{"formula": "body-centered cubic molybdenum", "xc": "PBEsol", "mean density of states in a window of roughly ±0.2 eV centred on E_F [states/eV per atom]": 0.607, "mean Fermi speed [10⁵ m/s]": 8.212}
{"formula": "α-cristobalite silicon dioxide", "sg": "P43212", "xc": "HSE06@PBE", "computed minimum vertical band gap [eV]": 7.326, "measured": "SiO2 (P42/mnm): optical gap 8.75 eV (single crystal, 290 K, optical absorption threshold)"}